Computed values

r²SCAN gives K2CuVSe4 [Fddd] a cell volume per atom of 27.7 A^3/atom. In experiments on it, the volume is 27.39 Å³/atom (293 K, diffraction).

HSE06 gives calcium hexafluorosilicate [R-3] a cell volume per atom of 15.2 A^3/atom.

r²SCAN+rVV10 gives Sb<sub>2</sub>AsSe<sub>2</sub> [C2/m] a cell volume per atom of 31.6 A^3/atom.

r²SCAN+rVV10 predicts that ScAlB<sub>4</sub> [P6/mmm] has a cell volume per atom of 9.1 A^3/atom.

r²SCAN gives V3Ni4As4 [Pm] a cell volume per atom of 14.0 A^3/atom.

rev-vdW-DF2 gives HfTeS [P-3m1] a cell volume per atom of 26.1 A^3/atom.

r²SCAN predicts that Y<sub>4</sub>ZnN<sub>3</sub> [P6<sub>3</sub>/mmc] has a cell volume per atom of 17.2 A^3/atom.

r²SCAN+rVV10 predicts that Hg2GeTe4 [I-42m] has a cell volume per atom of 34.1 A^3/atom.

r²SCAN predicts that hexagonal perovskite barium nickelate has a cell volume per atom of 13.2 A^3/atom. As measured, it has a volume of 13.20 Å³/atom (diffraction).

r²SCAN gives Er2NiCu [Amm2] a cell volume per atom of 19.7 A^3/atom.

PBEsol gives Nb<sub>4</sub>AlC<sub>3</sub> [P6<sub>3</sub>/mmc] a cell volume per atom of 12.7 A^3/atom.

r²SCAN gives K<sub>5</sub>BaNbAs<sub>4</sub> [Cc] a cell volume per atom of 34.6 A^3/atom.

r²SCAN+rVV10 predicts that HfGeSe3 [Pnma] has a cell volume per atom of 26.0 A^3/atom.

r²SCAN+rVV10 gives HgZn<sub>2</sub>S<sub>3</sub> [Fdd2] a cell volume per atom of 21.2 A^3/atom.

HSE06+D3 predicts that Ag2ZnSiTe4 [I-42m] has a cell volume per atom of 28.5 A^3/atom.

r²SCAN gives Bi<sub>7</sub>RhSi<sub>8</sub>O<sub>28</sub> [P1] a cell volume per atom of 13.1 A^3/atom.